Simulation summary

According to PET-OMat-S (machine-learned potential), In3 Ta1 (I4/mmm) has a min. optical phonon freq. at Γ (imag. as negative) of 60.41 cm^-1.

According to DFT (PBEsol), Ta3Ir (Pm-3n) (on the lattice of Mo3Ir) has a min. optical phonon freq. at Γ (imag. as negative) of 110.8 cm^-1.

According to HISS, ThSi2-type YSi₂ (-1.5% uniaxial strain parallel to [100]) has a volume of 18.8 A^3/atom. Experimentally, unstrained YSi2 (P6/mmm) has a volume of 17.53 Å³/atom (diffraction).

At the SCAN+rVV10 level, ordered CaS₀.₇₅Se₀.₂₅ (P4/mmm) shows a volume of 23.7 A^3/atom.